Simulation summary

| compound | symmetry | system | method | remark | result | lab value |
|---|---|---|---|---|---|---|
| SnSi₂C₃ | No. 119 | -1.2% biaxial strain in the (001) plane | SCAN | - | electron effective mass 0.29 m₀ | - |
| W3S4Se2 | - | sheet, +1.5% biaxial strain in its plane | GFN1-xTB (tight binding) | - | computed direct band gap 1.890 eV | - |
| WRu3O8 | Pmmm | +1% biaxial strain in the (001) plane | LDA | - | volume per atom 11 A^3/atom | - |
| ordered In₀.₇₅Ga₀.₂₅As | No. 38 | at 2 GPa | PBEsol+D3(BJ) | - | computed energy gap 0.0 eV | In0.75Ga0.25As (alloy, F-43m) at ambient pressure: band gap 0.57 eV (12 K, band-to-band photoluminescence peak) |
| KLiPdBr4 | Pmmm | - | PBE | - | density 3.602 g cm⁻³; average nearest-neighbour interatomic distance 2.700 Å; unit-cell edge length a 4.026 Å; unit-cell edge length b 7.148 Å; lattice parameter c 7.562 Å; mean distance d_avg of the 8 nearest atoms from the Li site 3.176 Å | - |
| tin(IV) nitride | No. 159 | - | r2SCAN | - | volume per atom 17 A^3/atom | - |
| ordered GaP₀.₂₅As₀.₅Sb₀.₂₅ | No. 8 | - | PET-OMat-S (machine-learned potential) | - | Voigt–Reuss–Hill shear modulus 36.80 GPa; polycrystalline Young's modulus (Hill) 90.93 GPa | - |
| WMo3S8 | Cm | +2% uniaxial strain along [010] | GFN1-xTB (tight binding) | doubtful: it relaxed to a cell whose proportions differ from the given one's by over 8% | volume per atom 18 A^3/atom | - |
| copper indium oxide | No. 166 | on the lattice of CuRhO2 | r2SCAN | doubtful | directional harmonic mean hole mass ⟨1/m_h*⟩⁻¹ 2.224 m₀ | - |
| AgInCuSn | No. 6 | +1.2% biaxial strain in the (001) plane | LDA | - | volume per atom 19 A^3/atom | - |
| hexagonal close-packed zinc metal | - | - | r2SCAN+D3(BJ) | - | DOS near E_F (about ±0.2 eV) 0.171 states/eV per atom; average Fermi velocity 15.14 10⁵ m/s | - |
| nickel monotelluride | - | ultrathin sheet, +1.2% biaxial strain in its plane | PET-OMat-S (machine-learned potential) | - | strain energy 1.452 meV atom⁻¹; avg. in-plane σ_2D (tension > 0) 0.590 N/m | - |
| Au₂PbPSb | No. 38 | +3.6% uniaxial strain along [010] | r2SCAN | - | DOS near E_F (about ±0.2 eV) 0.354 states/eV per atom | - |
| alpha-quartz silicon dioxide | - | -4.5% biaxial strain in the (0001) plane | PBE | - | volume per atom 12 A^3/atom | unstrained SiO2 (P3221): volume 12.57 Å³/atom (diffraction) |
| PtPdSi₂ | No. 11 | - | PBE | - | DOS near E_F (about ±0.2 eV) 0.235 states/eV per atom | - |
| ordered Sc₀.₅Ga₀.₅N | No. 166 | +1.5% uniaxial strain along [0001], other dimensions held | PBE | - | directional harmonic mean hole mass ⟨1/m_h*⟩⁻¹ 0.598 m₀; strain energy 2.897 meV atom⁻¹; uniaxial stress (+ tensile, − compressive) 5.972 GPa | - |
| AuInSn | I4mm | on the lattice of CuInSn | PBE+D3(BJ) | - | average nearest-neighbour interatomic distance 2.923 Å; mean distance d_avg of the 12 nearest atoms from the Au site 3.006 Å | - |
| 1T-nickel ditelluride | No. 164 | - | LAK | - | DOS near E_F (about ±0.2 eV) 0.504 states/eV per atom | - |
| CrMnTe₂ | No. 58 | -0.75% biaxial strain in the (001) plane | LDA | - | distance from Te to its farthest first-shell neighbor 2.663 Å; lattice strain perpendicular to the (001) planes 0.614 % | - |
| manganese monosulfide | No. 36 | +3% shear strain between [100] and [010] | PBEsol | - | maximum local spin moment 3.875 μ_B; strain energy 0.664 meV atom⁻¹; σ_shear 0.366 GPa | unstrained MnS (α, Fm-3m): ordered moment 5 μB (for Mn, low temperature, neutron diffraction) |
| vacancy-ordered double perovskite cesium hexachlorostannate(IV) | No. 225 | +2.4% biaxial strain in the (001) plane | vdW-DF-cx | - | strain energy 2.058 meV atom⁻¹; average in-plane stress (tensile positive) 0.408 GPa | - |
| Rb₂Sn₂H₅Br | No. 123 | - | PBE | - | volume per atom 23 A^3/atom | - |
| Na₂PtI₆ | No. 225 | - | PET-OMat-S (machine-learned potential) | - | formation enthalpy -0.7 eV per atom | - |
| ordered Sn₀.₅Ge₂Si₀.₅N₄ | No. 12 | - | PET-OMat-S (machine-learned potential) | - | volume per atom 10 A^3/atom | - |
| NaMn2PbF9 | C2/c | - | PBE+U | - | formation enthalpy -2.8 eV per atom | - |
| GeSi2 | P-3m1 | -1% biaxial strain in the (0001) plane | LDA | - | volume per atom 20 A^3/atom | - |
| Mn₃Ni₃O₈ | No. 166 | - | r2SCAN | - | maximum local spin moment 4.130 μ_B | - |
| Sr₂HfSnSe₆ | No. 12 | at 1.5 GPa | mBJ | - | computed energy gap 0.0 eV | - |
| ordered Mo₀.₂₅W₀.₇₅Se₂ | - | ultrathin sheet, +2% biaxial strain in its plane | PBEsol | - | electron affinity 3.9 eV | - |
| MgPbS₂ | No. 115 | on the lattice of MgHgS2 | PBEsol | doubtful: the gap is so narrow that the bands may be crossed or inverted | computed direct band gap 1.672 eV | - |
| Si₂CGe | No. 160 | - | r2SCAN | - | DOS near E_F (about ±0.2 eV) 0.208 states/eV per atom; average Fermi velocity 8.169 10⁵ m/s | - |
| tungsten disulphide | No. 194 | +1.2% biaxial strain in the (0001) plane | PET-OMat-S+D3(BJ) (machine-learned potential) | without LO-TO splitting | highest optical phonon frequency at Γ 432 cm⁻¹ | WS2 (P63/mmc): highest zone-centre phonon 438 cm⁻¹ (at 300 K, by infrared reflectance, on a pressed pellet) |